DFT results

1. InAgCs2BrCl5 (I4mm): WC (remark: doubtful) harmonic average of the effective mass of holes over crystal directions 0.539 mₑ
2. MgTa2O6 (P42/mnm), (100) surface, 7.2 Å film: MACE-MPA-0 (machine-learned potential) surface energy γ 1.0 J/m^2
3. cadmoselite (cadmium selenide): MACE-MPA-0 (machine-learned potential) volume per atom 30 Å^3/atom [experiment: volume 28.05 Å³/atom (diffraction)]
4. Si2CGe (P3m1), V_Ge⁰, 36-atom cell, chemical potentials of the pure elements: PET-MAD-S 1.6 (machine-learned potential) E_f -0.4 eV
5. WPCl, two-dimensional (2D) nanosheet: LDA calculated largest spacing between adjacent energy levels near the Fermi level 0.820 eV, calculated E_LUMO − E_HOMO 0.820 eV
6. NiCoSi4(11-20) slab (R-3m), 3.8 Å thick layer: PBEsol work function Φ 4.7 eV
7. BiY2O2(100) slab (I4/mmm), 3.9 Å thick layer: PBE mean NN distance 2.371 Å, vertical distance between the film's topmost and bottommost nuclei 3.406 Å, shortest interatomic contact 2.131 Å
8. MoTaS2Te2 (P-6m2): PBE+D3(BJ) unit cell dimension a 3.369 Å, c lattice constant 12.88 Å